DFT results

We ran r2SCAN on spinel N4Si3 and found that its formation energy per atom is -1.12 eV atom⁻¹. As measured, it has a formation enthalpy of -776 kJ/mol, or -1.149 eV/atom (powder, oxide melt drop solution calorimetry).
We ran LDA on Cu2MnSiS3Te [Cm] (remark: not the ground state) and found that its formation energy per atom is -0.45 eV atom⁻¹.
When AgInO8Se2 [C2/m, #12] is calculated with SevenNet-0 (machine-learned potential), the formation energy per atom is -0.80 eV atom⁻¹.
We ran rVV10 on Se4SnZr [C2/m, #12] and found that its formation energy per atom is -0.76 eV atom⁻¹.
We ran AM05 on Al3ScZn2 [P6/mmm, #191] (remark: doubtful: it includes the strain energy of another functional's geometry) and found that its formation energy per atom is -0.11 eV atom⁻¹.
We ran r2SCAN on CdO6SiY2 [R-3, #148] and found that its formation energy per atom is -3.00 eV atom⁻¹.
When ZrNiP [P63/mmc] is calculated with PET-OMat-S (machine-learned potential), the formation energy per atom is -1.17 eV atom⁻¹.
When ordered CdS0.25Se0.5Te0.25 [P2/m, #10] is calculated with SCAN (remark: doubtful: it includes the strain energy of another functional's geometry), the formation energy per atom is -0.50 eV atom⁻¹.
When Al2Pd3 [I4/mmm, #139] is calculated with PET-OMat-S (machine-learned potential), the formation energy per atom is -0.83 eV atom⁻¹.
When Zn4S2SeTe [C2/m] is calculated with LDA, the formation energy per atom is -0.45 eV atom⁻¹.
We ran r2SCAN on Ti6In2ON [Fm-3m] (remark: doubtful: it includes the strain energy of another functional's geometry) and found that its formation energy per atom is -1.10 eV atom⁻¹.
We ran HSE06 on HfZrZn [P63/mmc] and found that its formation energy per atom is -0.04 eV atom⁻¹.